Simulation summary

compound, symmetry, case, theory, result, experimental value
Na2PtO6, R-3, -, PET-OMat-S+D3(BJ) (machine-learned potential), atomic volume 11.4 Å³/atom, -
Li2TaNbO6, R-3, +3% uniaxial strain along [11-20], MACE-MPA-0 (machine-learned potential), atomic volume 11.2 Å³/atom, -
cubic CsPbF3, -, "ε_[111] = -1%, uniaxial", MACE-MPA-0 (machine-learned potential), atomic volume 23.6 Å³/atom, unstrained CsPbF3 (Pm-3m): volume = 22.12 Å³/atom (diffraction)
SnSiC2, P3m1, -0.75% (0001) biaxial strain, DFT (PBEsol), εzz (z normal to the (0001) plane) 0.213 %, -